Simulation summary

crystal & space group & system & functional & result & expt. \\
\hline
CuPt3O8 & R-3m, No. 166 & - & r²SCAN+U+rVV10 & average atomic basin volume of copper from Bader analysis 8.6 Å³; average atomic basin volume of platinum from Bader analysis 12.5 Å³; average atomic basin volume of oxygen from Bader analysis 11.5 Å³ & - \\
Zr2As2SeS & Imm2, No. 44 & - & r2SCAN & shortest As–As bond length 2.46 Å; first-neighbor distance r(Zr–S) 2.64 Å; first-neighbor distance r(Zr–Se) 2.70 Å & - \\
V2Cr3 & I4/mmm & - & r2SCAN & shear modulus G 78.4 GPa; tensile modulus 193 GPa; Poisson ratio (ν) 0.23; density ρ 6.72 g cm⁻³; hydrostatic bulk modulus 118 GPa; A^U 0.46 & - \\
Ni7GaSb2 & I4/mmm, No. 139 & - & r2SCAN & antimony 5s occupation number per atom 1.6; occupied Sb 5s band center relative to the Fermi level -10.35 eV; antimony 5p occupation number per atom 3.6; occupied Sb 5p band center relative to the Fermi level -4.23 eV & - \\
CaScIr & P4/nmm, No. 129 & Ir-193 Moessbauer spectrometry & r2SCAN & isomer shift (IS) at the Ir site relative to Ir metal 2.64 mm/s & - \\
Ruddlesden-Popper SrSm2Al2O7 & - & - & r2SCAN & shear modulus G 114 GPa; tensile modulus 285 GPa; Poisson ratio (ν) 0.25; density ρ 6.71 g cm⁻³; hydrostatic bulk modulus 189 GPa; A^U 0.31 & shear modulus 109.1 GPa (polycrystal, sound velocity), Young's modulus 252.3 GPa (polycrystal, 94.8% dense, sound velocity), Poisson's ratio 0.223 (polycrystal, sound velocity), bulk modulus 159.8 GPa (polycrystal, sound velocity) \\
RaBe2Si2O7 & Pmn21, No. 31 & - & r²SCAN shifted to the HSE06 gap & n(0) 1.69; optical permittivity ε_opt 2.84; refractive index at 589 nm 1.70; Δn (long-wavelength limit) 0.012; birefringence value (Δn) at λ = 589 nm 0.013; Vd 80 & - \\
thallium tetracyanoborate & I41/a, No. 88 & - & HSE06 & computed bandgap 6.20 eV & - \\
Cs3Tl2PuO6 & C2/m & - & HSE06 & computed smallest valence-to-conduction band separation at the same k-point 2.97 eV & - \\
NaCmPo2 & R-3m & - & r²SCAN+rVV10 shifted to the HSE06 gap & real part of the refractive index at 589 nm with the electric field perpendicular to c 3.73; RI at 589 nm (along c) 3.21 & - \\
C5H8N2O5 & P-1, No. 2 & - & r²SCAN+rVV10 & computed bandgap 4.77 eV & - \\
La8GeSb3Te4 & R-3m, No. 166 & - & r²SCAN+rVV10 & volume 33.9 Å³/atom & - \\
P2Se & Pm, No. 6 & - & r²SCAN+rVV10 & volume 24.4 Å³/atom & - \\
Hf2TaNbGe2 & Immm, No. 71 & - & r2SCAN & mean imaginary part of the interband dielectric function from 800 to 2500 nm 30 & - \\
MgZrPd2Ga2 & P-3m1, No. 164 & - & r2SCAN & electric field gradient Vzz at Ga 12.9 ×10²¹ V/m²; Ga quadrupolar asymmetry parameter ηQ 0.00; unsigned quadrupole coupling constant (QCC) of Ga 53.4 MHz; highest-frequency Ga NQR line 26.7 MHz & - \\
Ba2LaTeO6 & C2/m, No. 12 & - & r2SCAN & barium 5p occupation number per atom 5.9; occupied Ba 5p band center relative to the Fermi level -13.72 eV; lanthanum 5d occupation number per atom 1.3; occupied La 5d band center relative to the Fermi level -4.95 eV; lanthanum 4f occupation number per atom 0.3; occupied La 4f band center relative to the Fermi level -4.09 eV & - \\
NiGeTe & Pmn21, No. 31 & - & r2SCAN & mean imaginary part of the interband dielectric function from 800 to 2500 nm 24 & - \\
C4H12N2O10Se2V2 & P21/c & - & r²SCAN+rVV10 shifted to the HSE06 gap & direct absorption onset at α = 1 μm⁻¹ 4.30 eV; computed optical absorption onset relative to Eg 0.06 eV; direct absorption onset at α = 10 μm⁻¹ 4.36 eV; α_dir(589 nm) 0.00 per μm; ideal solar cell efficiency for a 0.5 μm thick absorber with direct absorption only 0.0 % & - \\
Ba2PdAg3Sn4 & P-4m2, No. 115 & - & r2SCAN & ε1 at 633 nm -7.6; imaginary part of the dielectric function at 633 nm 8.8 & - \\
Na3CrRh2Se6 & C2/m & - & r2SCAN & m*_DOS (electrons) 1.7 mₑ; conduction-band effective DOS at room temperature 5.6e+19 per cm³; ΔE to next CB (same spin) 0.13 eV; effective mass (holes) 2.3 mₑ; m*_DOS,h 3.0 mₑ; Nv at room temperature 1.3e+20 per cm³ & - \\
Na2NpSe3 & C2/m, No. 12 & - & r²SCAN+rVV10 & ΔE to next VB (same spin) 0.07 eV & - \\
La3Si2O & C2/c, No. 15 & - & r2SCAN & formation energy -1.50 eV per atom & - \\
LaY2In & Imm2, No. 44 & - & r2SCAN & interband part of Im ε(ω) at a photon energy of 0.5 eV 73; interband part of Im ε(ω) at a photon energy of 0.75 eV 52; interband part of Im ε(ω) at a photon energy of 1 eV 27; interband part of Im ε(ω) at a photon energy of 1.25 eV 24; interband part of Im ε(ω) at a photon energy of 1.5 eV 23; interband part of Im ε(ω) at a photon energy of 2 eV 22 & - \\
LaY2Pd & Pnma & - & r2SCAN & La local moment 0.09 Bohr magnetons; Y local moment 0.09 Bohr magnetons; Pd local moment 0.03 Bohr magnetons & - \\